Computed values

CH4 (I-43m), at 1 GPa by vdW-DF-C09 (remark: without LO-TO splitting) -> maximum zone-center phonon frequency (no LO-TO splitting) 3035 cm⁻¹
ZrMoNiSi3 (Amm2, No. 38) by HSE06 (remark: without LO-TO splitting) -> maximum zone-center phonon frequency (no LO-TO splitting) 388 cm⁻¹
ZrHfN2 (R-3m, No. 166) by PET-OMAD-S (machine-learned potential) -> formation energy from the elements -2.0 eV per atom
La2SnPbO2 (P4mm, No. 99) by r2SCAN -> mass per unit volume 7.367 g cm⁻³, average nearest-neighbor distance 2.646 Å, mean nearest-neighbour (NN) distance of tin for a coordination number of 4 3.180 Å, mean nearest-neighbour (NN) distance of lead for a coordination number of 4 3.180 Å
PtCu3 (I4/mmm, No. 139) by PET-OMAD-S (machine-learned potential) -> θD from elastic constants 291.8 K
OsSi4P4 (P1, No. 1), uniaxial strain ε = -1.5% along [010] by PBEsol -> E_strain 2.507 meV atom⁻¹, uniaxial stress σ (positive in tension) -3.189 GPa
K2WO2F4 (C2/m) by vdW-DF2 -> formation energy from the elements -2.8 eV per atom
Ni3Cu2Pt (C2/m, No. 12) by HSE06 (remark: doubtful) -> formation energy from the elements -0.1 eV per atom
Zr5MoN6 (P-3m1) by PET-OMAD-S (machine-learned potential) -> lowest optical phonon frequency at Γ (imaginary shown as negative) 91.95 cm⁻¹
Sr2TiRuO6 (I4/m, No. 87), P = 20 GPa by TM -> DOS near EF (about ±0.2 eV) 0.210 states/eV per atom, spin polarization P close to the Fermi level -89.03 %, maximum spin magnetic moment on a single atom 1.354 μ_B
MgCdTeS (Pm, No. 6) by GW (G0W0@r²SCAN) -> calculated energy gap 2.2 eV
Rb2K2SeS (Pmn21) by HSE12s -> incompressibility 19 GPa
ScZnGaAl (Pmmm) by MS-PBEl -> DOS near EF (about ±0.2 eV) 0.290 states/eV per atom, mean Fermi velocity ⟨vF⟩ 8.002 10⁵ m/s
LaLu3N2Se2F2 (Cm), +1% biaxial strain in the (010) plane, other dimensions held by DD-r²SCANH+SOC -> calculated energy gap 2.9 eV
RbCO3 (R-3c, No. 167), (11-20)-plane biaxial strain: -3.6% by r²SCAN+SOC (remark: doubtful: the average over energy may be far from the value at the Fermi level itself, and can even change the other way) -> DOS near EF (about ±0.2 eV) 1.100 states/eV per atom
KRbH2F4 (I422, No. 97) by PBEsol -> VRH shear modulus G 12.01 GPa, VRH Young's modulus 31.24 GPa, elastic stiffness constant C11 42.82 GPa, elastic stiffness constant C12 24.43 GPa, elastic stiffness constant C13 14.26 GPa
AgIn2Sn (Cm, No. 8) by optB88-vdW (remark: doubtful) -> DOS near EF (about ±0.2 eV) 0.416 states/eV per atom
SrCu4P2 (R-3m) by HSE06 -> volume per atom 16 A^3/atom
BaAg2Se2 (I4/mmm, No. 139) by HSE06 -> calculated energy gap 1.6 eV
Sn2In2STe4 (P-3m1, No. 164) by LDA -> incompressibility 39 GPa
ZnIn4Sb4S (R3m, No. 160) by PBEsol -> volume per atom 32 A^3/atom
Mo2RhCu (Pmmm, No. 47) by PBEsol -> incompressibility 260 GPa
SnTiS2Se2 (C2, No. 5) by HISS -> calculated energy gap 2.6 eV
α-SnSe (Pnma), +4.5% shear strain between [010] and [100] by optB88-vdW (remark: doubtful: the k-points may have missed a band edge, or a crossing of bands) -> calculated min. direct gap 0.903 eV [experimental value: unstrained SnSe (orthorhombic (GeS-type, Pnma)): smallest direct gap = 1.07 eV (single crystal, 20 K, photoreflectance)]